Simulation summary

triclinic Na$_2$SVO$_4$F$_3$ in No. 2, neutral vanadium-on-S antisite, periodic cell with 44 atoms by CAM-B3LYP (remark: doubtful) → calculated widest band gap in the vicinity of the Fermi level 4.672 eV
rhombohedral graphite (C) in R-3m, Se substituting for C, 1 in 50 by hybrid DFT (HSE06) → calculated widest band gap in the vicinity of the Fermi level 0.559 eV, calculated HOMO-LUMO gap 0.559 eV [measured: undoped C (phase not stated): band gap = 5.4 eV]
monoclinic Bi$_2$InSe$_4$Cl in No. 12, $\mathrm{V_{Se}}^{×}$ (next to 2 Bi and 1 In), periodic cell with 24 atoms by DFT (r2SCAN) (remark: doubtful: it relaxed to a cell whose proportions differ from the given one's by over 8%) → calculated widest band gap in the vicinity of the Fermi level 1.107 eV, calculated HOMO-LUMO gap 1.107 eV
triclinic AgC$_4$NH$_3$I in No. 2, $\mathrm{V_{C}}^{×}$ (site 4 of 4), periodic cell with 60 atoms by r2SCANh → calculated widest band gap in the vicinity of the Fermi level 1.909 eV, calculated HOMO-LUMO gap 1.909 eV [measured: undoped AgC4NH3I (P-1): optical gap = 2.92 eV (powder, diffuse reflectance)]
2H-SnS$_2$ in No. 164, $\mathrm{Li_{Sn}}$, with 11.1% lithium by DFT (LDA) → calculated widest band gap in the vicinity of the Fermi level 0.780 eV, calculated HOMO-LUMO gap 0.000 eV [measured: undoped SnS2 (P-3m1): band gap = 2.17 eV]
cubic Cs$_2$KRhF$_6$ in No. 225, $\mathrm{Ba_{K}}$, 1 out of 4 by DFT (PBEsol) → calculated widest band gap in the vicinity of the Fermi level 1.417 eV, calculated HOMO-LUMO gap 0.000 eV
tetragonal InPO$_4$ in No. 141, $\mathrm{V_{In}}^{×}$, periodic cell with 36 atoms by hybrid DFT (HSE06) → calculated widest band gap in the vicinity of the Fermi level 3.032 eV, calculated HOMO-LUMO gap 0.000 eV, total spin magnetic moment of the cell 3 μ_B, largest local magnetic moment (spin contribution) 0.414 μ_B [measured: undoped InPO4 (orthorhombic, Cmcm): band gap = 4.5 eV]
cubic In$_2$Ge$_2$O$_7$ in No. 227, $\mathrm{Rh_{In}}$, 1 out of 8 by r2SCAN+rVV10 → calculated widest band gap in the vicinity of the Fermi level 1.236 eV, calculated HOMO-LUMO gap 1.236 eV [measured: undoped In2Ge2O7 (C2/m): band gap = 4.43 eV]
orthorhombic MgP$_2$ in No. 33, $\mathrm{V_{P}}^{×}$ (site 2 of 2), periodic cell with 48 atoms by hybrid DFT (HSE06) → calculated widest band gap in the vicinity of the Fermi level 0.906 eV, calculated HOMO-LUMO gap 0.906 eV, total spin magnetic moment of the cell 1 μ_B, largest local magnetic moment (spin contribution) 0.229 μ_B
monoclinic Sb$_3$O$_4$Cl in No. 13, $\mathrm{H_{i}}^{×}$, periodic cell with 32 atoms by hybrid DFT (HSE06) (remark: doubtful: a missing or small moment may come from starting with too little spin, or none) → calculated widest band gap in the vicinity of the Fermi level 2.347 eV, calculated HOMO-LUMO gap 0.000 eV
NbVO5 in Pmn21, Hf substituting for Nb, 12.5% Hf by DFT (r2SCAN) → calculated widest band gap in the vicinity of the Fermi level 1.982 eV, calculated HOMO-LUMO gap 0.000 eV
rhombohedral InAl$_7$P$_2$As$_6$ in No. 160 by DFT (PBEsol) → calculated widest band gap in the vicinity of the Fermi level 1.270 eV, calculated HOMO-LUMO gap 1.270 eV